CrS in P63/mmc / DFT-r2SCAN (remark: not the ground state) / DOS within ~0.2 eV of E_F 0.428 states/eV per atom / electron spin polarization in an energy window around E_F 75.50 % / largest local spin magnetic moment μ_spin 3.725 μ_B; vs observed: CrS (monoclinic, C2/c): ordered moment 3.4 μB (for Cr, neutron diffraction)
Nb2W4C3Si3 in P3m1, no. 156 / DFT-PBEsol / DOS within ~0.4 eV of E_F 0.479 states/eV per atom / VRH shear modulus G 122.5 GPa / Hill-averaged Young's modulus 319.4 GPa / elastic stiffness constant C11 372.1 GPa / elastic stiffness constant C12 202.7 GPa / elastic stiffness constant C13 216.1 GPa
fluorite calcium fluoride, uniaxially strained by +0.75% along [110] / DFT-r2SCAN (remark: without LO-TO splitting) / ω_max(Γ) 329 cm⁻¹; vs observed: unstrained CaF2 (fluorite, Fm-3m): highest zone-centre phonon 323 cm⁻¹ (single crystal, 300 K, Raman spectroscopy)
hexagonal lanthanum oxide / DFT-PBEsol / bulk modulus B_0 124 GPa; vs observed: bulk modulus 113 GPa (powder, high-pressure equation of state)